First-principles data

triclinic BiAuO₅S (P1̄) by r2SCAN+rVV10 => volume 14.3 Å³/atom
monoclinic AlBiO₃ (Cm) by HSE => computed least direct gap 3.58 eV
trigonal Ir₂Au₂Te₅ (P3̄m1), no spin by r2SCAN+rVV10 => formation energy -0.10 eV/atom
triclinic CsN₃O₆ (P1) by r²SCAN => volume 17.4 Å³/atom
monoclinic IrAlSr₂S₅ (P2/c) by r²SCAN => density 4.26 g/cm³, energy above competing phases 79 meV/atom, cohesive energy 4.77 eV/atom
hexagonal ScZn₃N₃ (P6₃/mmc) by r²SCAN => formation energy -0.65 eV/atom
hexagonal CuY₃As₂O₂ (P6̄m2) by r2SCAN+rVV10 => volume 18.0 Å³/atom
hexagonal Pt₃Rh₃Y₂B₄ (P6/mmm) by r²SCAN => magnetic moment 0.00 μB/atom
monoclinic Te₂Se₄ (C2/m) by r2SCAN+rVV10 => volume 30.5 Å³/atom
orthorhombic Fe₂Ca₃B₄C₄AsP (Aea2), double counting: fixed, bands: pbesol, kelvin: 600 by PBEsol+DMFT at 600 K with a fixed double counting, paramagnetic => paramagnet's gap by DMFT 0.0 eV, mass enhancement by DMFT 1.98, electronic heat capacity coefficient γ by DMFT, per formula unit 14.9 mJ/(mol K²), paramagnet's largest lasting local moment along one axis by DMFT 0.82 μB, largest instantaneous local moment along one axis by DMFT 1.97 μB
double perovskite OsFeCa₂O₆, start: r²SCAN by spin-polarised G0W0@r2SCAN => margin from the conduction edge up to the lowest empty d level by G0W0 from r2SCAN 0.00 eV
Sn12Ge5 (Fd-3m), no spin by r²SCAN => volume 36.0 Å³/atom
monoclinic Ge₂S₄F (P2) by r2SCAN+rVV10 => formation energy -0.74 eV/atom
triclinic ZnYbTlCl₇ (P1̄) by r²SCAN => largest atomic moment 0.86 μB, magnetisation 0.00 T, lead of parallel spins over the best other order -2 meV per magnetic atom
LaMg2GaO5 (I4/mcm) by r²SCAN => volume 11.6 Å³/atom
tetragonal Mn₆GeSi (P4/mmm), (112) face by r²SCAN => work function 4.48 eV
V2SiO4 (Pnma) by HSE => mean altermagnetic splitting in HSE06 0.003 eV
monoclinic Zn₃MgO₄ (Cm) by r²SCAN => formation energy -1.95 eV/atom
triclinic NbLi₅O₄ (P1) by r²SCAN => magnetic moment 0.00 μB/atom
rhombohedral Ta₂Hf₃Mg₂N₈H₂ (R3̄m) by r²SCAN => bulk modulus 129 GPa
SrMg2Pt (Cmcm) by r²SCAN => volume 24.9 Å³/atom
cubic Ti₄CN₃ (Pm3̄m) by PBEsol+DMFT at 600 K, paramagnetic => mass enhancement by DMFT 1.20, electronic heat capacity coefficient γ by DMFT, per formula unit 7.9 mJ/(mol K²), largest instantaneous local moment along one axis by DMFT 1.44 μB, paramagnet's largest lasting local moment along one axis by DMFT 0.10 μB, paramagnet's gap by DMFT 0.0 eV
orthorhombic NiCo₂As (Cmcm) by r²SCAN (remark: the magnetic order is undecided) => largest atomic moment 1.81 μB, magnetisation 0.80 T, size of the spin polarisation at Fermi level 38 %, lead of parallel spins over the best other order 0.0 meV per magnetic atom
orthorhombic hafnium(IV) oxide (Pbcn), no spin by r²SCAN => volume 12.2 Å³/atom [observed: HfO2 (P21/c): volume = 11.53 Å³/atom (diffraction)]
hexagonal Ta₂ZrC (P6₃/mmc), no spin by r²SCAN => volume 16.2 Å³/atom
Zn2V4O9 (P-1) by r2SCAN+U => largest atomic moment 1.42 μB, magnetisation 0.46 T, lead of parallel spins over the best other order 5 meV per magnetic atom
SrMo2O5 (Pmma) by r²SCAN => largest atomic moment 0.36 μB, magnetisation 0.00 T, size of the spin polarisation at Fermi level 0.00 %, lead of parallel spins over the best other order -9 meV per magnetic atom
orthorhombic TiZr₂N (Immm) by r²SCAN => magnetic moment 0.00 μB/atom
orthorhombic PbNa₂ (Cmcm) by the learned potential PET-MAD, at its own relaxed structure and not DFT's => volume in a learned potential, at its own relaxed structure 27.76 Å³ per atom, formation energy in a learned potential, at its own relaxed structures -0.249 eV per atom, energy above rivals in a learned potential, at its own relaxed structures 14 meV per atom
triclinic Mo₂ZrO₇ (P1̄) by r2SCAN+rVV10 => formation energy -2.59 eV/atom
rhombohedral Sc₆SbO₁₂ (R3̄), (213̄1) face by r²SCAN => surface energy 0.85 J/m2
cubic Ni₄CoZr (F4̄3m) by r²SCAN => largest atomic moment 1.85 μB, magnetisation 0.41 T, size of the spin polarisation at Fermi level 55 %, lead of parallel spins over the best other order 49 meV per magnetic atom